Calculated properties

We ran DFT (PBE) on TiTaC2(110) [P4/mmm] (6.6 Å thin film) and found that its theoretical band gap is 0.0 eV.

Experimentally, bulk CuBiOTe (P4/nmm) has a band gap of 0.4 eV (approximate value). When CuBiOTe(100) [P4/nmm] (8.0 Å thin film) is calculated with PBE+rVV10L (remark: doubtful: the gap is so narrow that the bands may be crossed or inverted), the theoretical band gap is 0.1 eV.

In experiments on ScNbO4 (P2/c), the optical gap is 4.8 eV (from a fit with excitons, not a Tauc plot, at room temperature, by diffuse reflectance, on a powder). When wolframite-type ScNbO4 [P2/c] is calculated with DFT (r2SCAN), the theoretical band gap is 4.0 eV.

When Al2NP(11-20) [R3m] (8.6 Å thin film) is calculated with HSE06+D3(BJ), the theoretical band gap is 1.4 eV.

We ran HSE06@PBE on ordered AlAs0.5Sb0.5(11-20) [P3m1] (4.2 Å thin film) and found that its theoretical band gap is 2.3 eV.

We ran DFT (PBE) on ordered K0.5Rb0.5MnF3 [Fm-3m] (remark: not the ground state; doubtful) and found that its theoretical band gap is 1.5 eV.

We ran DFT (PBEsol) on LaOs2Si2(100) [I4/mmm] (4.2 Å thin film) and found that its theoretical band gap is 0.0 eV.

When AlTaO4 [Pbcn] is calculated with HSE06@PBE, the theoretical band gap is 5.3 eV.

We ran DFT (r2SCAN) on Nb2Cd3P4 [P-43m] and found that its theoretical band gap is 0.0 eV.

When a 2D sheet of Hf2ZrS3Se3 [Cm] (3-layer-thick film) is calculated with DFT-LDA, the theoretical band gap is 0.4 eV.

We ran PW91 on a (111) film of Ag (about 12 Å thick, with Au for the outermost Ag) and found that its theoretical band gap is 0.0 eV.

When Ir3Pt [P6_3/mmc] is calculated with DFT (r2SCAN), the theoretical band gap is 0.0 eV.

When ordered Ga0.75Al0.25Sb(11-20) [P3m1] (8.6 Å thin film) is calculated with DFT (PBEsol), the theoretical band gap is 0.9 eV.

We ran DFT-LDA on SrHfBiSb5 [P4/mmm] and found that its theoretical band gap is 0.0 eV.

We ran WC on Ta4Ti2NbVB8 [C2/m] and found that its theoretical band gap is 0.0 eV.

We ran DFT (PBE) on TiRuO4(100) [P-42_1m] (4.7 Å thin film) and found that its theoretical band gap is 0.0 eV.

When BaSrZrSnO6 [I-4] is calculated with hybrid DFT (HSE06), the theoretical band gap is 5.8 eV.

Experiment gives C (Fd-3m) a band gap of 5.3 eV (diamond, 298 K). When diamond (C) is calculated with GW (G0W0 from PBE), the theoretical band gap is 5.4 eV.

We ran WC on the (11-20) surface of ScAuGe [P63mc] (4.4 Å film) and found that its theoretical band gap is 0.0 eV.

Measurements on bulk LaY (phase not stated) find a band gap of 0 eV (a metal, no gap). We ran vdW-DF2 on LaY(11-20) [P3m1] (5.5 Å thin film) and found that its theoretical band gap is 0.0 eV.

We ran GW (G0W0 from PBE) on CuAu-ordered Ga0.5Al0.5As [P-4m2] and found that its theoretical band gap is 1.6 eV.

When ScAl3O6(10-10) [P-3m1] (5.4 Å thin film) is calculated with hybrid DFT (HSE06), the theoretical band gap is 4.6 eV.

When a thin film exposing the (110) face of LaCd (thickness of about 11 Å, with substitution of the outermost Cd by Zn) is calculated with DFT (PBEsol), the theoretical band gap is 0.0 eV.

When Ni3Zn2Sn2(001) [C2/m] (14.1 Å thin film) is calculated with DFT (PBEsol), the theoretical band gap is 0.0 eV.